AlCo5 (P-62m) was studied in PBEsol, where its D(E) averaged from about 0.2 eV below to about 0.2 eV above EF equals 1.277 states/eV per atom, its spin polarisation near the Fermi level equals -63.32 %, its Hill shear modulus equals 82.77 GPa, its Hill Young's modulus EH equals 219.8 GPa, its elastic tensor component C11 equals 333.1 GPa and its elastic tensor component C12 equals 189.6 GPa.
Within PBEsol+SOC, Sn2Cu2PtCoZr2 (P-4m2) is found to have a D(E) averaged from about 0.2 eV below to about 0.2 eV above EF of 0.301 states/eV per atom.
Pb5HgS3Te3 (P3m1) was studied in TM, where its strong optical absorption onset E_onset at 10 μm⁻¹ equals 1.013 eV, its reflectance at 589 nm equals 57.12 %, its index of refraction n for 589 nm light equals 5.279, its extinction coefficient at 589 nm equals 3.134, its index of refraction n for 193 nm light equals 1.235 and its extinction coefficient at 193 nm equals 1.844.
Zr4Te5S (C2/m) (+1.5% biaxial strain in the (010) plane) was studied in r2SCAN, where its strain energy per atom equals 3.953 meV per atom and its average in-plane normal stress (+ tensile, − compressive) equals 1.565 GPa.
Within PBEsol, Cr2NiScO6 (R3) (-1.2% [11-20] uniaxial strain) is found to have a magnetic moment per atom of 0.30 μB per atom.
beta-tellurium dioxide ((001)-plane biaxial strain: -4.5%, cell clamped out of plane) was studied in HSE06+D3, where its theoretical direct band gap equals 3.187 eV, its strain energy per atom equals 22.79 meV per atom and its average in-plane normal stress (+ tensile, − compressive) equals -5.423 GPa. When unstrained TeO2 (Pbca) is measured, the optical gap is 3.7 eV (optical absorption).
Y6N5F (C2/m) (-1% equibiaxial strain in (001)) was studied in PET-MAD-S 1.6 (machine-learned potential), where its volume per atom equals 14.6 Å³ per atom.
NiRu4Si5 (C2/m) was studied in HSE06, where its volume per atom equals 12.1 Å³ per atom.